Computed values

Within HSE06@PBE, the (0001) facet of rhombohedral GaAlO3 in #148 (13.3 Å film) is found to have an ionization energy of 7.93 eV.
Within HSE06@PBE, a sheet of rhombohedral MoS2 (2 layers) (remark: doubtful) is found to have an ionization energy of 5.61 eV. In the lab, MoS2 (2H monolayer, P63/mmc) shows an ionisation energy of 6.02 eV (monolayer, UPS).
Within HSE06@PBE, a sheet of 4H-SnS2 in P63mc (5 layers) (remark: doubtful) is found to have an ionization energy of 7.14 eV. As measured, SnS2 (P-3m1) has an ionisation energy of 6.44 eV (single crystal, 300 K, slight surface contamination, possible band bending, XPS).
Within r²SCAN, a sheet of BN is found to have an ionization energy of 6.03 eV.
The (101) surface of tetragonal TlInSe2 in I4/mcm (10.4 Å film) was studied in GGA-PBEsol, where its ionization energy equals 4.78 eV.
Within r²SCAN, the (1 1 1) facet of cuprite Cu2O (9.8 Å film) is found to have an ionization energy of 4.83 eV. Experimentally, it has an ionisation energy of 5.78 eV ((111) face, 90 K, 6 eV laser photoemission).
The (1 1 0) facet of zinc blende ZnSe in #216 (13.9 Å film) was studied in GGA-PBE, where its ionization energy equals 5.63 eV. As measured, the (110) surface of ZnSe (F-43m) has an ionisation energy of 6.82 eV ((110) face).
Within GGA-PBE, the (0 0 1) facet of pyrite FeSe2 (8.6 Å film) (remark: doubtful) is found to have an ionization energy of 4.46 eV.
The (110) surface of chalcopyrite CuInSe2 in I-42d (6.1 Å film) was studied in GGA-PBE, where its ionization energy equals 4.91 eV. Experiment gives CuInSe2 (I-42d) an ionisation energy of 5.65 eV (single crystal, (011) face, photoelectron spectroscopy).
The (0 0 1) facet of NaCl-type CsI (3.8 Å film) was studied in GGA-PBE, where its ionization energy equals 5.27 eV. In the lab, CsI (Pm-3m) shows an ionisation energy of 6.45 eV (photoelectric threshold).
The (0001) facet of rhombohedral In2O3 (9.8 Å film) was studied in r²SCAN, where its ionization energy equals 6.55 eV. In the lab, In2O3 (Ia-3) shows an ionisation energy of 8.15 eV.
Within HSE06@PBE, the (11-20) surface of MgZnO2 in P3m1 (9.8 Å film) is found to have an ionization energy of 7.23 eV.